cubic boron monoarsenide
functional: DFT-PBEsol
unit-cell edge length a: 4.778 Å
ρ: 5.222 g cm⁻³
mean nearest-neighbour (NN) spacing: 2.069 Å
observed: a = 4.777 Å (cubic, 298 K), density = 5.22 g/cm³

Ba3ZrHf2O9 [No. 123]
functional: DFT-PBEsol
softest optical mode frequency at q = 0 (negative if unstable): 65.17 1/cm

ordered SrMnSi0.5Ge0.5 [No. 25]
functional: PET-OMat-S (machine-learned potential)
enthalpy of formation: -0.1 eV per atom

alpha-cristobalite silicon(IV) oxide [No. 92], P = 1.5 GPa
functional: PBE+D3(BJ)-ATM
theoretical energy gap: 5.7 eV
observed: SiO2 (amorphous, fused silica) at ambient pressure: band gap = 9.0 eV (298 K)

platinum ditelluride [No. 164]
functional: PBE+D3(BJ)
density of states N(E) averaged over approximately E_F ± 0.2 eV: 0.417 states/eV per atom
Fermi velocity averaged over the Fermi surface: 5.872 10⁵ m/s
free-carrier plasma energy averaged over all directions: 4.987 eV
basal-plane Drude plasma energy ħω_p: 5.182 eV
unscreened plasma frequency along c: 4.574 eV
orientationally averaged ρλ figure of merit: 15.49 10⁻¹⁶ Ω m²
observed: plasma energy = 3.43 eV (in the basal plane, 10 K, Drude-Lorentz fit to infrared conductivity), plasma energy = 3.43 eV (in the basal plane, at 10 K, from infrared reflectivity, on a single crystal)

ordered Sc0.625Al0.375N [No. 10], ordered Pm structure with 54% unlike-atom pairs
functional: DFT-PBE
electron effective mass: 0.23 m_0

BiSbSe3 [No. 160], P = 2 GPa
functional: DFT-PBEsol
V/N: 25 Å3/atom

iron palladium [No. 166]
functional: MEAM (force field)
V/N: 14 Å3/atom

BaSrBi [No. 139], -1% (001) biaxial strain
functional: DFT-PBEsol
E_strain: 0.678 meV atom⁻¹
average in-plane normal stress (+ tensile, − compressive): -0.306 GPa

rock salt calcium monotelluride, uniaxial strain ∥ [001]: -2%
functional: DFT-r2SCAN
E_strain: 3.912 meV atom⁻¹
tension-positive uniaxial stress: -1.961 GPa

TiNbRu2 [No. 123], under uniaxial strain of -2.25% in the [110] direction, other dimensions fixed
functional: DFT-r2SCAN
density of states N(E) averaged over approximately E_F ± 0.2 eV: 0.694 states/eV per atom
Fermi velocity averaged over the Fermi surface: 3.836 10⁵ m/s
E_strain: 9.771 meV atom⁻¹
tension-positive uniaxial stress: -8.702 GPa

CsInSeTe [No. 69]
functional: RPBE
electron effective mass: 0.44 m_0

TiTaRuCu [No. 216], ε_biax = -2.4% in the (001) plane, all other strains zero
functional: DFT-PBE
theoretical energy gap: 0.0 eV

Bi2Se2Te, freestanding sheet, -1.6% equibiaxial in-plane strain
functional: HSE06@PBE
electron affinity: 4.2 eV

ordered Mg0.625Cd0.375S [No. 16], uniaxial strain ∥ [100]: -1%
functional: HSE06@PBE
theoretical energy gap: 3.4 eV

TiFeCoNi [No. 25], same cell size and shape as MnFeCoNi
functional: DFT-PBEsol
mean nearest-neighbour (NN) spacing: 2.339 Å
mean distance d_avg of the 12 nearest atoms from the Ti site: 2.472 Å